First-principles data

According to r2SCAN, tetragonal GaAl6BN8 (P-4m2, tetragonal) (+1% biaxial strain in the (001) plane) has a lattice constant a of 6.148 Å, a lattice constant c of 4.234 Å, a density of 3.678 g/cm³, a mean distance to the nearest neighbour of 1.808 Å, a shortest distance from Ga to its first shell of neighbours of 1.954 Å and a longest distance from Ga to its first shell of neighbours of 1.954 Å. According to r2SCAN, monoclinic NaTlCdS2 (C2/m, monoclinic) has an electron effective mass of 0.25 electron masses. According to MN12-SX, trigonal MgZn2Se2Te (P3m1, trigonal) has a computed band gap of 1.4 eV. At the HSE12s level, tetragonal DyPtSi3 (I4mm, tetragonal) shows a density of states within about 0.2 eV of the Fermi level of 0.246 states/eV per atom, a spin polarisation near the Fermi level of 3.48 % and a largest spin moment on one atom of 5.066 μB. According to optB86b-vdW, 2H-BaNiO3 (P63/mmc) (+1.5% biaxial strain in the (10-10) plane) has a volume of 13 Å³ per atom. Measurements on unstrained BaNiO3 (P63/mmc) find a volume of 13.20 Å³/atom (diffraction). At the r2SCAN level, monoclinic SrNbSbO6 (Cm, monoclinic) shows a mean distance from the Sr site to its 6 nearest neighbours of 2.528 Å. According to PET-OMAD-S+D3(BJ) (machine-learned potential), rhombohedral CdHgBe5S7 (R3m, rhombohedral) has an elastic constant C44 of 35.07 GPa, a Poisson's ratio (Hill average) of 0.289, a longitudinal speed of sound in a polycrystal of 5.664 km/s, a transverse speed of sound in a polycrystal of 3.087 km/s and an elastic Debye temperature of 404.1 K. At the PBEsol level, rhombohedral In3Ga3AlP7 (R3m, rhombohedral) shows a hole mass (harmonic mean over directions) of 0.198 m_e, a shear modulus (Hill average) of 40.64 GPa, a Young's modulus (Hill average) of 103.4 GPa, an elastic constant C11 of 135.1 GPa and an elastic constant C12 of 47.15 GPa. At the PBEsol level, Mg2Zn2S2SeTe (Pm) shows a static dielectric constant of 9. According to r2SCAN, monoclinic KHS (P21/m, monoclinic) (-2.4% biaxial strain in the (001) plane) has a static dielectric constant of 6. At the HSE06 level, Al2PSb (P3m1) (+3% uniaxial strain along [11-20], other dimensions held) shows a computed band gap of 0.7 eV. At the PBEsol level, TaNbFe (Imma) shows a density of states within about 0.2 eV of the Fermi level of 1.117 states/eV per atom, a shear modulus (Hill average) of 68.00 GPa, a Young's modulus (Hill average) of 185.2 GPa, a Poisson's ratio (Hill average) of 0.362, a longitudinal speed of sound in a polycrystal of 5.122 km/s and a transverse speed of sound in a polycrystal of 2.382 km/s. According to PBEsol, tetragonal B2NP (I-42d, tetragonal) (at 1.5 GPa) has a computed band gap of 2.2 eV. According to PBEsol, trigonal Pb4HgZnTe6 (P3m1, trigonal) has a hole mass (harmonic mean over directions) of 0.430 m_e. According to PBEsol, trigonal NaCaLaBr6 (P3, trigonal) (-0.75% biaxial strain in the (11-20) plane) has a volume of 27 Å³ per atom. According to r2SCAN+D3(BJ), chalcopyrite AgGaSe2 (I-42d) (remark: doubtful) has a mean electronic relative permittivity of 7.735 and a long-wavelength refractive index (mean over directions) of 2.781. When it is measured, the electronic permittivity is 6.8 (chalcopyrite) and the refractive index is 2.8 (chalcopyrite). At the B1WC level, rhombohedral Ba2LaRuO6 (R-3, rhombohedral) (+1% uniaxial strain along [0001]) (remark: not the ground state) shows a computed band gap of 1.9 eV. At the HSE06 level, trigonal Na2CdSTe (P3m1, trigonal) (+2.25% shear strain between [1-100] and [0001]) shows a lowest optical phonon at the zone centre (negative if imaginary) of 72.10 cm⁻¹. At the PBEsol level, monoclinic HgBr3 (C2, monoclinic) shows a lowest optical phonon at the zone centre (negative if imaginary) of 14.21 cm⁻¹, a mean electronic relative permittivity of 4.423 and a long-wavelength refractive index (mean over directions) of 2.103. According to PBEsol, cubic Al3BN4 (P-43m, cubic) (at 1.5 GPa) has a static dielectric constant of 10. At the LDA+U level, orthorhombic Eu4SSe2Te (Cmmm, orthorhombic) shows a density of states within about 0.2 eV of the Fermi level of 0.039 states/eV per atom, a spin polarisation near the Fermi level of 99.17 % and a largest spin moment on one atom of 6.737 μB. According to SCAN, cubic Ca3Y (Pm-3m, cubic) has a density of states within about 0.2 eV of the Fermi level of 1.404 states/eV per atom and a mean Fermi velocity of 2.895 10⁵ m/s. According to r2SCAN+rVV10, tetragonal ScIrCoAl (I-4m2, tetragonal) has a density of states within about 0.4 eV of the Fermi level of 0.259 states/eV per atom. According to r2SCAN+rVV10, HfW4Se10 (P-3m1) has a density of states within about 0.4 eV of the Fermi level of 0.425 states/eV per atom.